First-principles data

We ran PET-OMAD-S (machine-learned potential) on Ga2Ge2Te7 [C2/m, No. 12] and found that its E_form is 0.07 eV/atom.
We ran GGA-PBEsol on Zn6SSe2Te3 [Pm, No. 6] (+3% biaxial strain in the (001) plane) and found that its distance from tellurium to the furthest atom in its first coordination sphere is 2.706 Å and its εzz (z normal to the (001) plane) is -1.817 %.
We ran r²SCAN on Pd8W [I4/mmm, No. 139] (+1.2% shear strain between [100] and [001]) and found that its electronic density of states near the Fermi level (within about 0.2 eV) is 0.700 states/eV per atom, its strain energy is 0.678 meV per atom and its τ is 1.216 GPa.
We ran M06-2X on Sn3HfS7Se [R3m, No. 160] (-2.4% biaxial strain in the (0001) plane, other dimensions held) and found that its calculated E_gap is 3.89 eV.
When Sr2ZnO2Cl2 [C2/m] is calculated with DFT-LDA (remark: doubtful: it includes the strain energy of another functional's geometry), the E_form is -2.53 eV/atom.
When Fe [Fm-3m, No. 225] (+1% uniaxial strain along [111]) is calculated with rMS-RPBEl (remark: doubtful), the net magnetic moment μ is 2.68 μ_B/atom. In the lab, unstrained Fe (Im-3m) shows a saturation moment per atom of 2.22 μB (from saturation magnetisation).
We ran TM on NiPt2CoFe6 [P4mm, No. 99] (at 5 GPa) and found that its net magnetic moment μ is 1.99 μ_B/atom.
We ran ωB97X on AlYCO [P6_3mc, No. 186] and found that its calculated lowest direct band-gap energy E_dir is 7.957 eV and its median optical excitation energy is 12.53 eV.
When epsilon-FeSi [P2_13, No. 198] is calculated with GGA-PBEsol, the average volume per atom is 10.7 Å³/atom.
When TiZr2SrBa2O9 [P-3m1, No. 164] is calculated with evGW@r2SCAN, the calculated E_gap is 5.03 eV.
When Sc2GeO5 [C2/c, No. 15] is calculated with PET-OMat-S (machine-learned potential), the average volume per atom is 13.1 Å³/atom. Experiment gives it a volume of 12.69 Å³/atom (diffraction).
We ran GGA-PBEsol on SnSi3O8 [C2] (remark: without LO-TO splitting) and found that its top zone-centre optical mode is 1161 cm⁻¹.